We ran DFT (LDA) on orthorhombic Cu<sub>2</sub>SiS<sub>3</sub> (No. 44) (biaxial ε<sub>∥</sub> = -2.25%, (010) plane) and found that its computed smallest direct gap is 0.362 eV. In the lab, unstrained Cu2SiS3 (Cc) shows a band gap of 2.56 eV (powder).

When In2GaAlAs3P (Cm) (-1% biaxial strain in the (001) plane) is calculated with hybrid DFT (HSE06), the computed smallest direct gap is 1.306 eV, the energy relative to the unstrained cell is 1.935 meV/atom and the mean in-plane stress, positive in tension is -1.260 GPa.

When stannite Cu2CdSiTe4 (I-42m) (+3% biaxial strain in the (110) plane) is calculated with DFT (LDA) (remark: doubtful: the gap is so narrow that the bands may be crossed or inverted), the computed smallest direct gap is 0.106 eV.

We ran hybrid DFT (HSE06) on monoclinic Pb<sub>6</sub>SSe<sub>5</sub> (No. 12) (biaxial ε<sub>∥</sub> = +1%, (100) plane) and found that its computed smallest direct gap is 0.837 eV, its energy relative to the unstrained cell is 1.367 meV/atom and its mean in-plane stress, positive in tension is 0.752 GPa.

When trigonal strontium calcium telluride SrCa<sub>2</sub>Te<sub>3</sub> (No. 164) is calculated with DFT (LDA), the computed smallest direct gap is 2.318 eV.

When cubic calcium fluoride (Immm starting geometry) is calculated with DFT (LDA), the computed smallest direct gap is 7.643 eV. In the lab, CaF2 (Fm-3m) shows a smallest direct gap of 12.1 eV (far-UV reflectance).

When rhombohedral lanthanum oxide (No. 148) is calculated with M05, the computed smallest direct gap is 6.145 eV. When La2O3 (C-form, Ia-3) is measured, the optical gap is 5.6 eV (film, onset of strong absorption, UV absorption edge).

We ran r2SCANh+SOC on monoclinic gallium antimonate (No. 12) and found that its computed smallest direct gap is 3.269 eV.

We ran hybrid DFT (HSE06) on trigonal beryllium zinc sulfide BeZnS<sub>2</sub> (No. 156) and found that its computed smallest direct gap is 4.353 eV.

When tetragonal strontium aluminum telluride SrAl<sub>2</sub>Te<sub>4</sub> (No. 125) (biaxial ε<sub>∥</sub> = -1%, (110) plane) is calculated with MN15, the computed smallest direct gap is 3.513 eV.

We ran DFT (LDA) on Ca4N2Se (Cmcm) and found that its computed smallest direct gap is 1.032 eV.

When Mg2GeO4 (Fd-3m) is calculated with hybrid DFT (HSE06), the computed smallest direct gap is 5.211 eV. In experiments on Mg2GeO4 (spinel, Fd-3m), the optical gap is 5.1 eV (film, spectroscopic ellipsometry).

When rhombohedral InAl<sub>4</sub>P<sub>3</sub>As<sub>2</sub> (No. 160) (at 3 GPa) is calculated with DFT-PBEsol, the computed smallest direct gap is 1.851 eV.

When tetragonal magnesium zinc sulfide MgZn<sub>3</sub>S<sub>4</sub> (No. 115) is calculated with r2SCAN+D3(BJ), the computed smallest direct gap is 2.954 eV. When Zn0.75Mg0.25S (alloy, P63mc) is measured, the band gap is 3.95 eV (film, 300 K, optical transmission).

When cubic magnesium silicide (biaxial ε<sub>∥</sub> = -1%, (001) plane) is calculated with DFT (r2SCAN), the computed smallest direct gap is 2.483 eV. Experiment gives unstrained Mg2Si (Fm-3m) a smallest direct gap of 2.17 eV.

When β-cristobalite AlPO4 (F-43m) is calculated with TASK, the computed smallest direct gap is 8.442 eV.

We ran rVV10 on rhombohedral PbBrI (No. 166) (biaxial ε<sub>∥</sub> = +1%, (0001) plane) and found that its computed smallest direct gap is 1.897 eV.

We ran DD-r2SCANH on monoclinic scandium gallium nitride ScGaN<sub>2</sub> (No. 8) (+2% axial strain in the [010] direction) and found that its computed smallest direct gap is 3.228 eV.

We ran GW (G₀W₀@PBE) on monoclinic CaBiS<sub>2</sub>Br (No. 12) (biaxial ε<sub>∥</sub> = +1%, (010) plane) and found that its computed smallest direct gap is 3.256 eV.

When fluorite-type strontium chloride (No. 225) (+2.4% biaxial (111) strain at constant perpendicular cell length) is calculated with GW (G₀W₀@LDA), the computed smallest direct gap is 7.762 eV. Measurements on unstrained SrCl2 (Fm-3m) find a band gap of 7.5 eV (Cl K and L2).

When hexagonal potassium silver fluoride KAgF<sub>2</sub> (No. 194) is calculated with GW (G₀W₀@HSE06), the computed smallest direct gap is 5.825 eV.

When monoclinic Rb<sub>3</sub>NaAuICl<sub>2</sub> (No. 6) is calculated with hybrid DFT (HSE06), the computed smallest direct gap is 3.862 eV.

We ran RS-DDH on Ga<sub>4</sub>S<sub>2</sub>SeTe (R3m) and found that its computed smallest direct gap is 1.278 eV.

We ran r2SCAN+D3(BJ)-ATM on trigonal Rb<sub>6</sub>OTe<sub>2</sub> (No. 164) and found that its computed smallest direct gap is 1.911 eV.

When NaScPb2O6 (R3) is calculated with MS2, the computed smallest direct gap is 1.217 eV.

We ran hybrid DFT (HSE06) on macedonite (lead titanate) (biaxial ε<sub>∥</sub> = +1%, (110) plane) and found that its computed smallest direct gap is 4.028 eV.

When trigonal gallium aluminum nitride Ga<sub>2</sub>AlN<sub>3</sub> (No. 156) (at 10 GPa) is calculated with QSGW, the computed smallest direct gap is 4.912 eV. Measurements on Ga2AlN3 (alloy, P63mc) find a band gap of 4.09 eV (film, photoluminescence peak).

We ran evGW@r2SCAN on CdHg3ZnS5 (R3m) (at 2 GPa) and found that its computed smallest direct gap is 0.895 eV.

When monoclinic strontium calcium oxide SrCaO<sub>4</sub> (No. 5) (biaxial ε<sub>∥</sub> = +3%, (001) plane) is calculated with rSCAN, the computed smallest direct gap is 3.873 eV.

When rhombohedral indium aluminum phosphide InAl<sub>3</sub>P<sub>4</sub> (No. 160) (lattice fixed to that of InAl<sub>3</sub>As<sub>4</sub>) is calculated with hybrid DFT (HSE06), the computed smallest direct gap is 2.190 eV.

We ran DD-RSH-CAM on tetragonal Sr<sub>4</sub>Sb<sub>2</sub>O (No. 107) (biaxial ε<sub>∥</sub> = +1.2%, (001) plane) and found that its computed smallest direct gap is 1.970 eV.

When orthorhombic BeZn<sub>4</sub>SeTe<sub>4</sub> (No. 44) is calculated with HSEsol, the computed smallest direct gap is 2.248 eV.